* SnHf3O8 in P3m1, No. 156, (10-10) in-plane biaxial strain of -3%: MACE-MPA-0+D3(BJ) (machine-learned potential) mean atomic volume 28 Å³ per atom
* La2OSe2 in P21/c, No. 14, (001) in-plane biaxial strain of -1.6%: PBEsol lattice parameter a 8.739 Å, lattice parameter b 7.277 Å, cell length c 7.463 Å, density 6.411 g/cm3, average nearest-neighbour interatomic distance 2.616 Å, shortest La–X distance (X in the first shell) 2.375 Å
* Ag2GeO3 in Pmmn, No. 59: PBEsol density 6.896 g/cm3, average nearest-neighbour interatomic distance 1.911 Å, lattice parameter a 3.045 Å, lattice parameter b 10.96 Å, cell length c 4.852 Å, mean distance between the germanium site and the 3 closest atoms 1.775 Å
* Al5PAs2Sb2 in R3m, No. 160: PET-OMat-S (machine-learned potential) bulk modulus B0 60 GPa
* SnGe3Si8 in P3m1, No. 156, +2.4% (0001) biaxial strain, out-of-plane dimension fixed: PBEsol average nearest-neighbour interatomic distance 2.426 Å, shortest Si–X distance (X in the first shell) 2.373 Å, distance from silicon to the furthest atom in its first coordination sphere 2.614 Å
* GeHfO4 in Cmmm, No. 65, ε_[001] = -1.6%, uniaxial: HSE06@PBE theoretical electronic band gap 3.3 eV
* Hg2Zn4Se3Te3 in P3m1, No. 156: RPBE+D4+SOC ΔHf -0.3 eV atom⁻¹
* WS2, free-standing 2D crystal: optB88-vdW frequency of the lowest Γ-point optical mode (negative values denote imaginary frequencies) 283.9 cm^-1
* GeSiN2O in P21, +3% biaxial strain in the (100) plane: PBE ΔE vs. the undeformed cell 16.46 meV/atom, mean in-plane normal stress in the tension-positive convention 6.734 GPa
* gamma-Si3N4 in Fd-3m, No. 227: PBE density 3.912 g/cm3, average nearest-neighbour interatomic distance 1.822 Å, lattice parameter a 7.810 Å, min. NN distance for Si 1.792 Å; vs observed: density = 4.03 g/cm³ (γ, spinel), a = 7.735 Å (cubic spinel (c-Si3N4), 300 K, synchrotron x-ray powder diffraction)
* TaCrN2 in P4/mmm: PBEsol mean density of states in a window of roughly ±0.2 eV centred on EF 0.437 states/eV per atom, spin polarisation near the Fermi level 6.95 %, maximum local spin moment 2.127 μ_B
* Pd2NiSi6 in Immm, No. 71: MACE-MPA-0 (machine-learned potential) mean atomic volume 15 Å³ per atom
* Hf2Au in I4/mmm, +4.5% biaxial strain in the (001) plane: PBE lattice parameter a 3.392 Å, cell length c 11.01 Å, density 14.53 g/cm3, average nearest-neighbour interatomic distance 2.987 Å, shortest Au–X distance (X in the first shell) 2.987 Å, distance from gold to the furthest atom in its first coordination sphere 3.392 Å; vs observed: unstrained Hf2Au (I4/mmm): a = 3.231, c = 11.606 Å (X-ray powder diffraction)
* Sc2InGaO6 in R3, No. 146: vdW-DF-cx ΔHf -2.9 eV atom⁻¹
* PbGePBi in R3m, No. 160: LDA mean density of states in a window of roughly ±0.2 eV centred on EF 0.399 states/eV per atom, ⟨vF⟩ 6.808 10⁵ m/s
* Mn3Fe4Co in C2/m, No. 12, ε_[100] = +1%, uniaxial: PBEsol net magnetic moment μ 1.7 Bohr magnetons per atom